## BaPdSbO6 [P312, no. 149], neutral O vacancy, supercell of 27 atoms
TM results
electronic DOS in a window of about ±0.4 eV centered on the Fermi energy: 0.525 states/eV per atom

## SrCeI4 [C2/c], (100) surface, 8.3 Å film
GGA-PBEsol results
calculated bandgap energy: 0.0 eV

## Mo3CoNi2Si3 [Imm2], (100) surface, 7.4 Å film
r2SCAN+rVV10 results
work function: 4.9 eV

## CsS3 [P-1]
GGA-PBEsol results
cell volume per atom: 30 Å3/atom
measured: volume 30.64 Å³/atom (diffraction)

## Y4Au5In(110) [P4/mmm, no. 123], slab thickness = 7.5 Å
r²SCAN results
work function: 3.4 eV

## CaLaAsSe [R3m, no. 160], neutral Se vacancy, supercell of 28 atoms
r²SCAN results
remark: doubtful: the moment doesn't fit the electron count, so bands are partly filled on this k-mesh
total magnetization of the cell: 1.193 Bohr magnetons
largest atomic spin magnetic moment: 0.042 Bohr magnetons

## UB2C [R-3m, no. 166], N atom occupying a C lattice site, substitution level 1/6
GGA-PBEsol results
electronic DOS in a window of about ±0.4 eV centered on the Fermi energy: 0.967 states/eV per atom
spin polarisation of the electronic states near the Fermi level: 25.45 %
total magnetization of the cell: 8.566 Bohr magnetons
largest atomic spin magnetic moment: 1.388 Bohr magnetons

## Ta3Mo2Fe [P4/mmm], (110) surface, 4.5 Å film
HSE results
remark: doubtful: it includes the strain energy of another functional's geometry
surface energy γ: 2.9 J m⁻²